DFT-HSE06 predicts that BaAgSb (P6₃/mmc) has a formation energy of -0.93 eV/atom.
r2SCAN+rVV10 predicts that ThAsN (P4/nmm) (no spin) has a formation energy of -1.53 eV/atom.
r2SCAN+rVV10 predicts that Li₂GeF₆ (P3̄1m) has a formation energy of -2.93 eV/atom.
DFT-r2SCAN predicts that Y₃InN₄ (Pm3̄m) has a formation energy of -1.42 eV/atom.
r2SCAN+U gives Na₅V₂N₂F₁₀ (P1̄) a formation energy of -2.66 eV/atom.
DFT-r2SCAN predicts that Rb₂Ge₄O₉ (C2/m) has a formation energy of -1.78 eV/atom.
DFT-r2SCAN predicts that Li₇Mn₃P₅ (C2) has a formation energy of -0.70 eV/atom.
DFT-r2SCAN gives UAl4 (Imma) a formation energy of -0.23 eV/atom. When it is measured, the formation enthalpy is -29.8 kcal/mol (298 K, adiabatic calorimetry).
DFT-r2SCAN predicts that AgCN (R3m) has a formation energy of 0.47 eV/atom. Experiment gives it a formation enthalpy of 146 kJ/mol, or 0.5044 eV/atom (298 K, tabulated standard enthalpy).
r2SCANh predicts that Ba2Sr2Nb2O9 (P-3m1) has a formation energy of -3.17 eV/atom.
DFT-r2SCAN gives LiTi₅Ga₃ (P6₃/mcm) a formation energy of -0.41 eV/atom.
DFT-r2SCAN gives Hf₃CoOs₃Si₂ (P6̄2m) a formation energy of -0.70 eV/atom.